Calculated properties

With Stillinger-Weber (force field), we obtain for tetragonal Cd2SeTe2Zn in I-4m2, no. 119 a compression modulus of 49 GPa.
With DFT (PBEsol), we obtain for tetragonal Cd3Se4Sn in P4/mmm, no. 123 a compression modulus of 67 GPa.
With PET-OMAD-S (machine-learned potential), we obtain for rhombohedral LiN2NaO6 in R-3, no. 148 a compression modulus of 35 GPa.
Calculations on rhombohedral GeTe with DFT (PBEsol) yield a compression modulus of 44 GPa. In the lab, GeTe (R3m) shows a bulk modulus of 38.7 GPa (rhombohedral, ceramic, 300 K, derived from ultrasonic sound velocities).
With DFT (PBEsol), we obtain for cubic CuY in Pm-3m, no. 221 a compression modulus of 78 GPa. In the lab, CuY (Pm-3m) shows a bulk modulus of 70.5 GPa (single crystal, from single-crystal elastic constants).
With DFT (PBE), we obtain for cubic Ca4OS3 in Pm-3m, no. 221 a compression modulus of 63 GPa.
Calculations on cubic ordered Al0.75In0.25P in P-43m, no. 215 with DFT (PBEsol) yield a compression modulus of 82 GPa.
Calculations on C in Fd-3m with PET-OMAD-S (machine-learned potential) yield a compression modulus of 424 GPa. As measured, it has a bulk modulus of 420 GPa (diamond, single crystal).